First-principles data

Task: estimate the WC result for BaSr3 (No. 225).
Answer: calculated VBM–CBM gap 0.00 eV

Task: estimate the HSE06@PBE result for quartz-type GeO2.
Answer: calculated VBM–CBM gap 5.46 eV
Measurements on it find a band gap of 6.6 eV (hexagonal, quartz type).

Task: estimate the HSE06@PBE result for a sheet of BiSbTe3 (R3m) (2 layers).
Answer: calculated VBM–CBM gap 0.69 eV

Q: What does GLLB-SC give for a sheet of In2TeSe (Cm) (1 layer)?
A: The calculated VBM–CBM gap is 2.52 eV.

Q: What does PBE+D3(BJ) give for CsGeBr2Cl (No. 8)?
A: The calculated VBM–CBM gap is 0.72 eV.

Task: estimate the HSE03 result for GaAlNP (No. 156).
Answer: calculated VBM–CBM gap 0.00 eV

Q: What does HSE06@PBE give for the (0 0 1) Na4ZnCdS4 surface (No. 23) (21.8 Å thick film)?
A: The calculated VBM–CBM gap is 3.10 eV.

Task: estimate the r2SCAN meta-GGA result for the (1 1 0) W4Mo surface (No. 12) (12.7 Å thick film).
Answer: calculated VBM–CBM gap 0.00 eV

Q: What does PW91 give for In3PAsSb (No. 8)?
A: The calculated VBM–CBM gap is 0.00 eV.

Task: estimate the r2SCAN meta-GGA result for the (11-20) Cd2HgS2Te surface (No. 156) (8.6 Å thick film).
Answer: calculated VBM–CBM gap 1.51 eV

Task: estimate the rSCAN result for the (10-10) surface of 2H-SiC (P63mc) (5.4 Å film, hydrogen-capped).
Answer: calculated VBM–CBM gap 3.87 eV
As measured, bulk SiC (2H, P63mc) has a band gap of 3.3 eV.

Task: estimate the SCAN result for InGa2As3 (No. 44).
Answer: calculated VBM–CBM gap 0.26 eV

Q: What does DFT-LDA give for the (10-10) HgS surface (No. 186) (3.6 Å thick film)?
A: The calculated VBM–CBM gap is 0.68 eV.
Experiment gives bulk HgS (hexagonal, P3121) a band gap of 2.0 eV (300 K).

Task: estimate the DFT (PBEsol) result for α-GeTe (R3m).
Answer: calculated VBM–CBM gap 0.34 eV
Measurements on it find an optical gap of 0.8 eV (crystalline, approximate absorption edge, probably Burstein-shifted above the true gap).

Q: What does DFT (PBE) give for Na3LiI4 (No. 166)?
A: The calculated VBM–CBM gap is 3.67 eV.

Q: What does DFT-LDA give for the (1 0 0) TaNiAl2 surface (No. 119) (5.7 Å thick film)?
A: The calculated VBM–CBM gap is 0.00 eV.

Q: What does LAK give for a sheet of Sb2SeTe2 (R3m) (2 layers)?
A: The calculated VBM–CBM gap is 0.48 eV.
In the lab, bulk Sb2SeTe2 (alloy, R-3m) shows a band gap of 0.42 eV (98 K, FTIR).

Task: estimate the HSE06 hybrid DFT result for SnSi2O6 (No. 5).
Answer: calculated VBM–CBM gap 5.05 eV

Task: estimate the RPBE result for cubic ZnS.
Answer: calculated VBM–CBM gap 2.02 eV
As measured, it has a band gap of 3.54 eV (sphalerite, 298 K).

Task: estimate the DFT (PBE) result for half-Heusler YPtBi.
Answer: calculated VBM–CBM gap 0.00 eV

Q: What does PBE0@PBE give for SnSi3O8 (No. 3)?
A: The calculated VBM–CBM gap is 6.42 eV.

Q: What does DFT-LDA give for the (100) surface of NiCu2 (Immm) (6.2 Å film)?
A: The calculated VBM–CBM gap is 0.00 eV.

Q: What does DFT (PBEsol) give for the (110) surface of CrFe2Al (Fm-3m) (7.9 Å film) (remark: doubtful)?
A: The calculated VBM–CBM gap is 0.00 eV.

Task: estimate the DFT (PBE) result for VMoN2 (No. 194).
Answer: calculated VBM–CBM gap 0.00 eV

Task: estimate the DFT (PBE) result for the (010) surface of SrZrAl2Ge2 (Imm2) (4.2 Å film).
Answer: calculated VBM–CBM gap 0.00 eV

Task: estimate the DFT (PBE) result for the (100) surface of Nb2S5 (C2) (11.7 Å film).
Answer: calculated VBM–CBM gap 0.71 eV

Q: What does PBEsol+D3(BJ) give for the (0 1 0) GaAlAs2 surface (No. 26) (20.8 Å thick film)?
A: The calculated VBM–CBM gap is 1.09 eV.

Q: What does HSE06 hybrid DFT give for AlSc2InN4 (P2/m)?
A: The calculated VBM–CBM gap is 2.58 eV.

Task: estimate the DFT-LDA result for LiCuHf2Se5 (No. 63).
Answer: calculated VBM–CBM gap 0.24 eV

Task: estimate the DFT (PBE) result for the (1 1 0) CrB4 surface (No. 71) (4.8 Å thick film) (remark: doubtful).
Answer: calculated VBM–CBM gap 0.00 eV

Q: What does DFT (PBE) give for a (001) film of PtGa (about 8 Å thick, with Co for the outermost Pt)?
A: The calculated VBM–CBM gap is 0.00 eV.

Task: estimate the r²SCAN+D3(BJ)-ATM result for AlAsN2O (No. 9).
Answer: calculated VBM–CBM gap 3.78 eV